Computed values

| Crystal | Symmetry | System | Theory | Result | expt. |
|---|---|---|---|---|---|
| tetragonal RhPtAl₂ | P4/mmm | - | r2SCAN | volumetric mass density 10.58 g cm⁻³; mean nearest-neighbour distance 2.611 angstrom; lattice parameter a 3.093 angstrom; unit-cell edge length c 5.775 angstrom; ⟨d_NN⟩ (Pt site, 8-fold coordination) 2.640 angstrom | - |
| PdTeSe | P3m1 | +1.5% biaxial strain in the (0001) plane | PBE+D2 | DOS within ~0.2 eV of E_F 0.457 states/eV per atom | - |
| MgCdTe2 | P-4m2 | -1.2% uniaxial strain along [001] | PBEsol | mean lateral strain ε_lat 0.481 % | - |
| HfSnSe₂S₂ | - | 2D slab, +1.6% uniaxial strain in its plane, at right angles to a shortest lattice vector, other dimensions held | PET-OMat-S+D3(BJ) (machine-learned potential) | E_strained − E_unstrained 1.781 meV atom⁻¹; 2D uniaxial stress σ (positive in tension) 0.868 N/m | - |
| trigonal Si₂GeSn | P3m1 | - | PBE | lattice parameter a 4.110 angstrom; unit-cell edge length c 6.795 angstrom; volumetric mass density 4.134 g cm⁻³; mean nearest-neighbour distance 2.452 angstrom | - |
| hexagonal close-packed palladium | - | at 6 GPa | PBEsol | average volume per atom 14.3 Å³ per atom | Pd (Fm-3m) at ambient pressure: volume = 14.71 Å³/atom (diffraction) |
| rhombohedral Si₅Ge₄Sn | R3m | +1.6% biaxial strain in the (0001) plane | PBE | calculated VBM–CBM gap 0.00 eV | - |
| orthorhombic CrGe₂Se₃ | Immm | - | PBEsol | formation enthalpy -0.21 eV atom⁻¹ | - |
| tetragonal Ba₂PbHfO₆ | P4/mmm | - | PBEsol | volumetric mass density 8.385 g cm⁻³; mean nearest-neighbour distance 2.263 angstrom; lattice parameter a 4.219 angstrom; unit-cell edge length c 8.415 angstrom; ⟨d_NN⟩ (Pb site, 6-fold coordination) 2.126 angstrom | - |
| KLaPt2Sb2 | Pmm2 | -1.5% biaxial strain in the (001) plane, other dimensions held | vdW-DF-cx | DOS within ~0.2 eV of E_F 0.548 states/eV per atom | - |
| AlSb | F-43m | -3% uniaxial strain along [001] | B3LYP | calculated minimum vertical band gap 2.869 eV | unstrained AlSb (zincblende, F-43m): smallest direct gap = 2.22 eV (298 K, electroreflectance) |
| rhombohedral HfNbCN | R3m | +3% biaxial strain in the (0001) plane | PBEsol | average volume per atom 11.7 Å³ per atom | - |
| tetragonal GaBP₂ | P4̄m2 | - | r2SCAN | formation enthalpy -0.25 eV atom⁻¹ | - |
| BiSbS3 | - | sheet | HSE06@PBE | calculated minimum vertical band gap 1.404 eV | - |
| tetragonal SrPbRhO₄ | I4mm | - | PBEsol | DOS within ~0.2 eV of E_F 0.565 states/eV per atom | - |
| monoclinic GaAlO₃ | Cc | - | BLYP | average volume per atom 13.6 Å³ per atom | - |
| Ta2O5 | Cmmm | -1% uniaxial strain along [010] | PBE0+D3(BJ) | calculated VBM–CBM gap 4.31 eV | unstrained Ta2O5 (phase not stated): band gap = 4.2 eV (300 K) |
| orthorhombic Eu₂MgO₃ | Immm | -0.8% biaxial strain in the (010) plane | PBEsol | total magnetic moment per atom 2.33 Bohr magnetons per atom | - |
| monoclinic Hf₂ZrSiO₈ | Cm | at 5 GPa | PBE | lattice parameter a 14.71 angstrom; cell parameter along the b axis 3.198 angstrom; unit-cell edge length c 6.176 angstrom; volumetric mass density 6.909 g cm⁻³; mean nearest-neighbour distance 1.887 angstrom; minimum first-shell distance around Si 1.680 angstrom | - |
| tetragonal Mn₄H₅ | P4̄2m | - | PBE | total magnetic moment per atom 1.31 Bohr magnetons per atom | - |
| K5AgTe3 | P-62m | on the lattice of K5AgSe3 | PBEsol | lowest ω_opt(Γ) (< 0 if imaginary) -66.47 cm⁻¹; mean electronic dielectric constant ε_∞ 4.744; orientationally averaged refractive index in the long-wavelength limit 2.178 | - |
| cubic lead hafnate | - | - | PET-OMat-S (machine-learned potential) | average volume per atom 14.3 Å³ per atom | PbHfO3 (Pbam): volume = 14.12 Å³/atom (diffraction) |
| RbI | P63/mmc | at 1 GPa, started as P63/mmc | PBEsol | bulk modulus 16 GPa | RbI (rocksalt, Fm-3m) at ambient pressure: bulk modulus = 10.6 GPa (293 K) |
| monoclinic CdZnS₂ | Pm | - | PBE | calculated minimum vertical band gap 1.403 eV | - |